When CsCN (Pm-3m) is measured, the formation enthalpy is -27 kcal/mol (298 K). We ran RPA@r2SCAN on rhombohedral CsCN [R3m, rhombohedral] and found that its formation energy is -0.45 eV per atom.
When tetragonal MoWB2O8 [P-4, tetragonal] ((2,2) superlattice) is calculated with r2SCAN, the magnetic moment is 0.09 μB per atom.
When AgC2N3 (Pnma) is measured, the volume is 14.53 Å³/atom (diffraction). We ran SevenNet-0+D3(BJ) (machine-learned potential) on orthorhombic AgC2N3 [Cmcm, orthorhombic] and found that its volume is 14.2 Å³ per atom.
We ran AM05 on CoSi [Pnma] and found that its theoretical band gap is 0.00 eV.
As measured, Cu3Al (phase not stated) has a formation enthalpy of -16.8 kcal/mol (298 K). When orthorhombic Cu3Al [Pmmn, orthorhombic] is calculated with PBEsol, the formation energy is -0.21 eV per atom.
We ran optPBE-vdW on hexagonal BaSrAu2As2 [P-6m2, hexagonal] ((2,2) superlattice) and found that its formation energy is -0.98 eV per atom.
We ran SevenNet-l3i5+D3(BJ) (machine-learned potential) on a sheet of LuOBr (parallel bilayer, Br-on-O stacking) and found that its binding energy of the two layers is 0.271 J/m².
Experimentally, Sn (I41/amd) has a volume of 27.05 Å³/atom (diffraction). When Sn [P6/mmm] is calculated with PBEsol, the volume is 26.6 Å³ per atom.
When tetragonal SrMg2InO [P4/mmm, tetragonal] is calculated with OFR2, the density of states within about 0.4 eV of the Fermi level is 0.345 states/eV per atom.
We ran PBEsol on triclinic Hf2Ti2Te3Se3 [P-1, triclinic] ((2,2) superlattice) and found that its volume is 22.9 Å³ per atom.
When orthorhombic TaNbPd2 [Pmma, orthorhombic] ((1,1) superlattice) is calculated with HSE06, the volume is 16.4 Å³ per atom.
Measurements on CoIn2 (Fddd) find a volume of 18.46 Å³/atom (diffraction). We ran r2SCAN on CoIn2 [I4/mcm] (remark: doubtful) and found that its volume is 19.2 Å³ per atom.
We ran HSE06 on RhIn2 [Fm-3m] and found that its theoretical band gap is 0.00 eV.
We ran OFR2 on AlB2-type MgB2 and found that its density of states within about 0.4 eV of the Fermi level is 0.226 states/eV per atom.
When tetragonal Fe4Ti2SiGe [P4/mmm, tetragonal] ((1,1) superlattice) is calculated with PBEsol (remark: doubtful: the gap is so narrow that the bands may be inverted), the electron effective mass is 0.92 electron masses.
We ran r2SCAN on orthorhombic CrAu5 [Cmmm, orthorhombic] and found that its lattice constant a is 4.112 Å, its lattice constant b is 12.38 Å, its lattice constant c is 4.069 Å, its density is 16.63 g/cm³, its mean distance to the nearest neighbour is 2.871 Å and its mean distance from Cr to its 12 nearest neighbours is 2.883 Å.
We ran r2SCAN on AgAuAl2S4 [P3m1] (2 + 2 superlattice) and found that its volume is 18.3 Å³ per atom.
We ran r2SCAN on tetragonal Sc3Ru2Co [P4/mmm, tetragonal] and found that its density of states within about 0.4 eV of the Fermi level is 0.652 states/eV per atom.
Experimentally, AlAg (R-3m) has a volume of 17.18 Å³/atom (diffraction). When hexagonal AlAg [P-6m2, hexagonal] ((3,3) superlattice) is calculated with r2SCAN, the volume is 16.6 Å³ per atom.
We ran HSE06 on tetragonal MnRhZn2 [P4/mmm, tetragonal] and found that its magnetic moment is 1.10 μB per atom.
We ran SCAN+rVV10 on tetragonal TiCrMn [I4mm, tetragonal] and found that its volume is 12.3 Å³ per atom.
When tetragonal LaKF4 [P4/mmm, tetragonal] is calculated with SevenNet-l3i5 (machine-learned potential), the volume is 17.6 Å³ per atom.
When hexagonal SnCdTe2 [P63mc, hexagonal] is calculated with r2SCAN+rVV10, the formation energy is -0.23 eV per atom.
When cubic Zr3Cd [Pm-3n, cubic] is calculated with v2-sregTM, the density of states within about 0.4 eV of the Fermi level is 1.006 states/eV per atom.
We ran r2SCAN on cubic AlTe [Fm-3m, cubic] and found that its formation energy is -0.22 eV per atom.
In experiments on Cu (Fm-3m), the density is 8940 kg/m³ (annealed). When hexagonal Cu [P6/mmm, hexagonal] is calculated with PBEsol, the density is 9.132 g/cm³, the mean distance to the nearest neighbour is 2.372 Å, the lattice constant a is 4.057 Å, the lattice constant c is 2.432 Å and the mean distance from Cu to its 11 nearest neighbours is 2.548 Å.
When monoclinic UAs2O6 [C2/m, monoclinic] is calculated with r2SCAN+D3(BJ), the hole mass (harmonic mean over directions) is 1.323 m_e.
We ran r2SCAN+rVV10 on a sheet of Ni2SnTe2 (double layer, interlayer rotation 180°, Te–Te eclipsed across the interface) and found that its density of states within about 0.2 eV of the Fermi level is 0.604 states/eV per atom.
When tetragonal ZrNbFe [P4/mmm, tetragonal] ((1,1) superlattice) is calculated with PBEsol, the magnetic moment is 0.09 μB per atom.
We ran WC on orthorhombic Tl2K2SeS [Pmc21, orthorhombic] ((1,1) superlattice) and found that its electron effective mass is 0.56 electron masses.
When VIr2 [C2/m] is calculated with r2SCAN, the mean distance from V to its 12 nearest neighbours is 2.684 Å.
We ran HSE12 on BaSrMgZnN [Pmmm] (1 + 1 superlattice) and found that its volume is 25.9 Å³ per atom.